Task: estimate the revPBE+D3 result for alpha-Sn [Fd-3m].
Answer: shear modulus (isotropic average) 21.8 GPa, polycrystalline elastic modulus E 55.4 GPa, isotropic transverse contraction ratio 0.268, elastic tensor component C11 59.5 GPa, elastic tensor component C12 30.0 GPa and elastic tensor component C13 30.0 GPa
Experiment gives it a C11 of 70 GPa (inelastic neutron scattering data) and a C12 of 29 GPa (diamond). Experiment gives Sn (beta (white tin), I41/amd) a Poisson's ratio of 0.33. Experiment gives Sn (tetragonal, I41/amd) a shear modulus of 20.38 GPa (polycrystal). Experiment gives Sn (β (tetragonal), I41/amd) a Young's modulus of 44 GPa.

Task: estimate the r²SCAN+D4 result for Ba2YCu4O8 (Y124).
Answer: shear modulus (isotropic average) 51.4 GPa, polycrystalline elastic modulus E 135 GPa, isotropic transverse contraction ratio 0.315, elastic tensor component C11 291 GPa, elastic tensor component C12 80.2 GPa and elastic tensor component C13 114 GPa

Q: What does HSE06+D3 give for hübnerite (MnWO4) (remark: D3 may have made this false; near a switch in D3)?
A: The shear modulus (isotropic average) is 57.3 GPa, the polycrystalline elastic modulus E is 152 GPa, the isotropic transverse contraction ratio is 0.327, the elastic tensor component C11 is 218 GPa, the elastic tensor component C12 is 103 GPa and the elastic tensor component C13 is 115 GPa.

Task: estimate the LAK result for cubic NiS2.
Answer: shear modulus (isotropic average) 57.1 GPa, polycrystalline elastic modulus E 138 GPa, isotropic transverse contraction ratio 0.210, elastic tensor component C11 152 GPa, elastic tensor component C12 42.7 GPa and elastic tensor component C13 42.7 GPa

Task: estimate the HSEsol result for perovskite KNiF3 [Pm-3m, #221].
Answer: shear modulus (isotropic average) 47.6 GPa, polycrystalline elastic modulus E 122 GPa, isotropic transverse contraction ratio 0.279, elastic tensor component C11 176 GPa, elastic tensor component C12 49.7 GPa and elastic tensor component C13 49.7 GPa
In experiments on it, the shear modulus is 45.6 GPa (VRH average of elastic constants of Rousseau et al.) and the Poisson's ratio is 0.273 (perovskite, 298 K, Hill average of measured single-crystal constants, ultrasonic pulse).

Task: estimate the revPBE+D3 result for Nb [Im-3m].
Answer: shear modulus (isotropic average) 32.4 GPa, polycrystalline elastic modulus E 91.8 GPa, isotropic transverse contraction ratio 0.419, elastic tensor component C11 274 GPa, elastic tensor component C12 145 GPa and elastic tensor component C13 145 GPa
When it is measured, the shear modulus is 37.3 GPa (293 K), the Young's modulus is 104.9 GPa (bcc, polycrystal, 298 K), the Poisson's ratio is 0.38, the C11 is 245 GPa (bcc) and the C12 is 134 GPa (single crystal, 298 K, adiabatic).

Q: What does LAK give for ZnGa2O4 spinel?
A: The shear modulus (isotropic average) is 89.7 GPa, the polycrystalline elastic modulus E is 233 GPa, the isotropic transverse contraction ratio is 0.298, the elastic tensor component C11 is 259 GPa, the elastic tensor component C12 is 159 GPa and the elastic tensor component C13 is 159 GPa.
Experimentally, it has a Young's modulus of 227 GPa (polycrystal).

Task: estimate the revTPSS result for BiMn2O5 [Pbam].
Answer: shear modulus (isotropic average) 71.5 GPa, polycrystalline elastic modulus E 185 GPa, isotropic transverse contraction ratio 0.296, elastic tensor component C11 171 GPa, elastic tensor component C12 107 GPa and elastic tensor component C13 101 GPa

Task: estimate the r²SCAN+rVV10 result for Cs-I.
Answer: shear modulus (isotropic average) 0.730 GPa, polycrystalline elastic modulus E 1.95 GPa, isotropic transverse contraction ratio 0.336, elastic tensor component C11 2.4 GPa, elastic tensor component C12 1.8 GPa and elastic tensor component C13 1.8 GPa
In experiments on it, the shear modulus is 0.65 GPa (bcc), the Young's modulus is 1.69 GPa (bcc), the Poisson's ratio is 0.295, the C11 is 2.47 GPa (bcc) and the C12 is 2.06 GPa (cubic, single crystal, 78 K).

Q: What does OFR2 give for CdSb-type ZnSb?
A: The shear modulus (isotropic average) is 34.9 GPa, the polycrystalline elastic modulus E is 87.1 GPa, the isotropic transverse contraction ratio is 0.248, the elastic tensor component C11 is 104 GPa, the elastic tensor component C12 is 34.9 GPa and the elastic tensor component C13 is 34.4 GPa.
Experiment gives ZnSb (Pbca) a shear modulus of 32.2 GPa (at 300 K, from ultrasonic elastic constants), a Young's modulus of 80.6 GPa (single crystal, 300 K, Hill average of ultrasonic elastic constants) and a Poisson's ratio of 0.253 (single crystal, 300 K, Hill average of ultrasonic elastic constants).

Q: What does LDA give for rock-salt TiC [Fm-3m]?
A: The shear modulus (isotropic average) is 199 GPa, the polycrystalline elastic modulus E is 483 GPa, the isotropic transverse contraction ratio is 0.216, the elastic tensor component C11 is 592 GPa, the elastic tensor component C12 is 128 GPa and the elastic tensor component C13 is 128 GPa.
Experiment gives TiC (Fm-3m) a shear modulus of 186 GPa (single crystal, 298 K, carbon-deficient, C/Ti 0.91), a Young's modulus of 451 GPa (NaCl type, 298 K), a Poisson's ratio of 0.19 (face centered cubic), a C11 of 500 GPa (NaCl structure) and a C12 of 113 GPa (cubic, single crystal, 298 K).

Q: What does optB86b-vdW give for O3-LiCoO2?
A: The shear modulus (isotropic average) is 92.9 GPa, the polycrystalline elastic modulus E is 232 GPa, the isotropic transverse contraction ratio is 0.251, the elastic tensor component C11 is 361 GPa, the elastic tensor component C12 is 106 GPa and the elastic tensor component C13 is 71.3 GPa.
Experimentally, it has a shear modulus of 80 GPa (pulse-echo ultrasound), a Young's modulus of 191 GPa (nanoindentation) and a Poisson's ratio of 0.24 (pulse-echo ultrasound).

Task: estimate the revTPSS result for titanite (CaTiSiO5) [C2/c, #15].
Answer: shear modulus (isotropic average) 69.6 GPa, polycrystalline elastic modulus E 176 GPa, isotropic transverse contraction ratio 0.267, elastic tensor component C11 196 GPa, elastic tensor component C12 74.6 GPa and elastic tensor component C13 58.9 GPa

Q: What does r²SCAN+D4 give for perovskite SmScO3?
A: The shear modulus (isotropic average) is 90.8 GPa, the polycrystalline elastic modulus E is 233 GPa, the isotropic transverse contraction ratio is 0.284, the elastic tensor component C11 is 317 GPa, the elastic tensor component C12 is 123 GPa and the elastic tensor component C13 is 135 GPa.

Q: What does HSE06 give for ErVO4 [I41/amd, #141]?
A: The shear modulus (isotropic average) is 57.2 GPa, the polycrystalline elastic modulus E is 152 GPa, the isotropic transverse contraction ratio is 0.326, the elastic tensor component C11 is 261 GPa, the elastic tensor component C12 is 51.1 GPa and the elastic tensor component C13 is 92.2 GPa.
When it is measured, the C11 is 256.6 GPa (Brillouin scattering), the C12 is 53 GPa (Brillouin scattering) and the C13 is 79 GPa (Brillouin scattering).

Task: estimate the r²SCAN+rVV10 result for half-Heusler HfNiSn.
Answer: shear modulus (isotropic average) 88.7 GPa, polycrystalline elastic modulus E 220 GPa, isotropic transverse contraction ratio 0.242, elastic tensor component C11 273 GPa, elastic tensor component C12 77.1 GPa and elastic tensor component C13 77.1 GPa
In the lab, it shows a shear modulus of 65.9 GPa (half-Heusler, isotropic polycrystal, printed as c44, RUS), a Young's modulus of 161.1 GPa (half-Heusler, polycrystal, hot-pressed, RUS) and a Poisson's ratio of 0.223 (half-Heusler, polycrystal, RUS).